formula	space group	system	theory	remark	result	experiment
α-manganese monosulfide	Fm-3m	-	SCAN	-	m_spin(Mn) 4.29 μB	ordered moment = 5 μB (α, for Mn, low temperature, neutron diffraction)
vacancy-ordered double perovskite cesium hexaiodotellurate	-	-	vdW-DF-cx	-	lattice parameter a 11.621 Å	a = 11.7 Å
Sr₂Si₅N₈	Pmn2₁	-	rVV10	-	lattice parameter a 5.766 Å; lattice parameter b 6.872 Å; c lattice constant 9.434 Å	-
Ba₂HgS₅	Pnma	-	PBEsol	-	heat of formation -1.21 eV atom⁻¹	-
KAg₂SbS₄	I-42m	-	r2SCAN	-	volume per atom 25.4 A^3/atom	volume = 25.01 Å³/atom (diffraction)
Ag₂PdO₂	Immm	-	AM05	-	volume per atom 13.4 A^3/atom	volume = 13.56 Å³/atom (diffraction)
B20 manganese silicide	P2₁3	-	BLYP	-	m_spin(Mn) 1.01 μB	ordered moment = 0.4 μB (cubic B20, for Mn, helimagnetic ordered state)
Tl₄PbTe₃	I4/mcm	-	HSE06+D3	-	lattice parameter a 8.711 Å; c lattice constant 12.891 Å	a = 8.84, c = 13.06 Å (tetragonal)
skutterudite CeRu₄P₁₂	-	-	LAK	-	m_spin(Ce) 0.00 μB	-
trigonal LN	-	-	HSE06+D3	-	calculated electronic band gap 5.17 eV	band gap = 4.0 eV (approximate)
NaCl-type rubidium iodide	-	-	HSEsol	-	TD 112 K	Debye temperature = 108 K (NaCl structure, 298 K, from elastic constants, from room-temperature elastic constants)
211 MAX phase vanadium aluminium carbide	-	-	rev-vdW-DF2	-	volume per atom 11.9 A^3/atom	-
layered perovskite strontium pyroniobate	Cmc2₁	-	r²SCANh	-	static dielectric constant κ 46.5	static permittivity = 42 (at 100 kHz)
ZrSnS₃	Pnma	-	PET-OMat, harmonic, on a structure that the potential relaxed and DFT didn't	without LO-TO splitting	highest phonon wavenumber at q = 0 (without LO–TO splitting) 319 cm^-1	highest zone-centre phonon = 331.5 cm⁻¹ (single crystal, 5 K, Raman)
Na₃VB₆O₁₃	P2₁2₁2₁	-	vdW-DF-cx	-	heat of formation -2.44 eV atom⁻¹	-
spinel CuRh₂S₄	Fd-3m	-	r²SCAN+D4	-	lattice parameter a 9.764 Å	a = 9.79 Å (spinel)
KAg₂SbS₃	P-1	-	vdW-DF3-opt2	-	heat of formation -0.47 eV atom⁻¹	-
1T-ZrS2	P-3m1	-	revPBE+D3	the highest polar mode's	νTO(Γ) 330 cm^-1	-
chalcopyrite copper aluminum sulfide	I-42d	-	HSE06+D3	-	lattice parameter a 5.263 Å; c lattice constant 10.363 Å	a = 5.323, c = 10.44 Å (chalcopyrite, 298 K)
PdSe (palladium monoselenide)	P4₂/mbc	-	MS2	-	heat of formation -0.32 eV atom⁻¹	-
RhGe	Pnma	-	optB86b-vdW	-	volume per atom 15.2 A^3/atom	volume = 15.01 Å³/atom (diffraction)
rock-salt hafnium monocarbide	Fm-3m	-	BEEF-vdW	-	elastic constant C33 517 GPa; elastic constant C44 170 GPa; elastic constant C66 170 GPa	C44 = 180 GPa
orthorhombic strontium hafnium oxide	Pnma	on the r2SCAN structure	B3LYP	-	calculated electronic band gap 6.18 eV	SrHfO3 (Pnma): band gap = 6.1 eV (film, spectroscopic ellipsometry)
delafossite LaCuO2	R-3m	-	B3LYP	-	heat of formation -2.65 eV atom⁻¹	-